Computed values

We ran HSE06 on NbSbO4 (Pnna) and found that its computed electronic band gap is 3.56 eV. When NbSbO4 (Pna21) is measured, the band gap is 3.1 eV (powder, diffuse reflectance).

We ran HSE06 on Ba3Ga2N4 (No. 52) and found that its computed electronic band gap is 2.63 eV.

When Mg19TiO20 (No. 65) is calculated with HSE06, the computed electronic band gap is 2.17 eV.

When KGa2TiSbO8 (No. 84) is calculated with HSE06, the computed electronic band gap is 4.05 eV.

When Cs3InO3 (No. 64) is calculated with HSE06, the computed electronic band gap is 3.71 eV.

We ran r2SCAN+rVV10 on H2SiCO (No. 36) and found that its computed electronic band gap is 5.23 eV.

We ran r2SCAN+rVV10 on BiAlI4Br2 (No. 2) and found that its computed electronic band gap is 2.79 eV.

When Sc2NiAs (No. 38) is calculated with r²SCAN, the computed electronic band gap is 0.00 eV.